Computed values

Fe2PtPdNi8 intermetallic [P2/m] (+2% isotropic strain within the (001) plane) was studied in GGA-PBE, where its volume equals 12 Å³/atom.

HfZrTiN3 [Imm2] (+0.75% uniaxial strain along [100]) was studied in AM05, where its calculated band gap equals 0.0 eV.

Within GGA-PBEsol, rock salt CuO is found to have a volume of 9 Å³/atom. When CuO (C2/c) is measured, the volume is 9.85 Å³/atom (diffraction).

Within GGA-PBE, YAlO3 [R-3c] (+2% biaxial strain in the (0001) plane) is found to have a volume of 11 Å³/atom. In the lab, unstrained YAlO3 (P63/mmc) shows a volume of 12.34 Å³/atom (diffraction).

Li3Ga intermetallic [Fm-3m] (-1% [111] uniaxial strain) was studied in MACE-MPA-0 (machine-learned potential), where its volume equals 16 Å³/atom.

cobalt platinum palladium silicide (Co2PtPdSi2) [P-4m2] (+1.5% [001] uniaxial strain) was studied in GGA-PBE, where its density of states within about 0.2 eV of the Fermi level equals 0.527 states/eV per atom, its energy relative to the unstrained cell equals 2.395 meV/atom and its uniaxial stress, positive in tension equals 3.709 GPa.

Ga7P4Sb3 [Cm] (ordered Cm structure with 52% unlike-atom pairs) was studied in PBE+D4 (remark: doubtful: it includes the strain energy of another functional's geometry), where its energy of formation equals -0.2 eV/atom.

A 2D slab of AgGaSSe was studied in PBE+SOC, where its density of states within about 0.2 eV of the Fermi level equals 0.683 states/eV per atom.

ordered Ge0.75Si0.25O2 [C2] (+2% isotropic strain within the (001) plane) was studied in r²SCAN, where its mean electron mass equals 0.50 m_e.

Li4ZrS3O [Cmc21] (+1.6% [100] uniaxial strain) was studied in GGA-PBE, where its volume equals 18 Å³/atom.

Within PBE+D3(BJ), tantalum platinum selenide (TaPt3Se8) [P2/m] (+1.2% isotropic strain within the (100) plane) is found to have a lattice constant a of 5.313 Å, a lattice constant b of 3.735 Å, a lattice constant c of 12.82 Å, a density of 9.126 g/cm³, a mean distance to the nearest neighbour of 2.541 Å and a shortest distance from Se to its first shell of neighbours of 2.521 Å.

gallium selenide (GaSe) [Fm-3m] was studied in RPBE+D3, where its volume equals 21 Å³/atom. As measured, GaSe (P63/mmc) has a volume of 24.13 Å³/atom (diffraction).

Within SevenNet-l3i5 (machine-learned potential), ordered In0.5Ga0.5Te [P4/mmm] is found to have a lowest optical phonon at the zone centre (negative if imaginary) of 31.14 cm⁻¹.

Hf2GeSiO8 [Pm] (under +4.5% shear between [001] and [010]) was studied in PET-OMat-S (machine-learned potential), where its energy relative to the unstrained cell equals 7.966 meV/atom and its shear stress equals 5.215 GPa.

Within PBE+D3(BJ), WSTe [P-6m2] (same cell size and shape as ReSTe) (remark: doubtful: the gap is so narrow that the bands may be crossed or inverted) is found to have a calculated band gap of 0.1 eV.

Within GGA-PBE, scandium aluminum arsenide (ScAlAs2) [R3m] is found to have a hole mass (harmonic mean over directions) of 0.461 m_e.

Within r²SCAN, Ta2Mo intermetallic [Fmmm] (same cell size and shape as W2Mo) is found to have a density of states within about 0.2 eV of the Fermi level of 0.797 states/eV per atom and a mean Fermi velocity of 6.327 10⁵ m/s.

Within PBE+D3(BJ), PbSiN2 [P3m1] (-0.5% isotropic strain within the (0001) plane) is found to have a volume of 15 Å³/atom.

Within MS2, a 2D slab of GeSe (both in-plane lattice constants changed by +0.75%) is found to have an ionization energy of 4.4 eV.

Within AM05, NaGa4 [I4/mmm] (+0.5% uniaxial strain along [001]) is found to have a volume of 20 Å³/atom. As measured, unstrained NaGa4 (I4/mmm) has a volume of 20.17 Å³/atom (diffraction).

Within AM05, t-ZrO2 is found to have a mean electron mass of 0.77 m_e.

Within GGA-PBEsol, Co3NiSiPb [P3m1] (-1.5% [0001] uniaxial strain, lateral dimensions fixed) is found to have a mean distance to the nearest neighbour of 2.340 Å, a shortest distance from Pb to its first shell of neighbours of 2.600 Å and a longest distance from Pb to its first shell of neighbours of 3.152 Å.

Within PET-OMat-S (machine-learned potential), MgCuPI [P4/mmm] (remark: without LO-TO splitting) is found to have a top optical phonon of 275 cm-1.

Within GGA-PBE, MnAu2 intermetallic [I4/mmm] is found to have a net moment of 1.3 μB/atom. Experiment gives it a saturation moment per atom of 1.16 μB (in a saturating field, field-induced ferromagnetic state, above 20 kOe).

Within rSCAN, barium hafnium titanium oxide (Ba3HfTi2O9) [Amm2] (+2% [001] uniaxial strain) is found to have a mean electron mass of 1.00 m_e.

ordered W0.5Mo0.5S2 [P-6m2] (+1.2% isotropic strain within the (0001) plane) was studied in LDA (VWN) (remark: doubtful), where its mean electron mass equals 0.64 m_e.

Within LDA, ordered In0.5Al0.5N [P3m1] (same cell size and shape as GaAlN2) is found to have a mean distance to the nearest neighbour of 1.861 Å and a mean distance from the In site to its 4 nearest neighbours of 1.990 Å.

Within GGA-PBE, GeTaCSn [Pmm2] (under an applied pressure of 10 GPa) is found to have a longest distance from Ta to its first shell of neighbours of 2.045 Å and a change in volume of -8.774 %.

Within GGA-PBE, zirconium titanium oxide (Zr2TiO6) [P-3m1] is found to have a volume of 11 Å³/atom.

indium aluminum oxide (InAlO3) [P63/mmc] was studied in MACE-MPA-0+D3(BJ) (machine-learned potential), where its volume equals 11 Å³/atom.

ordered Sn0.25Si0.75 [P-4m2] (+1.5% isotropic strain within the (001) plane) was studied in PET-OMat-S (machine-learned potential), where its volume equals 24 Å³/atom.

Within GGA-PBE, lutetium lanthanum iridium boride (LuLaIr6B4) [P6/mmm] (-1.5% [0001] uniaxial strain) is found to have a density of states within about 0.4 eV of the Fermi level of 0.375 states/eV per atom and a uniaxial stress, positive in tension of -2.917 GPa.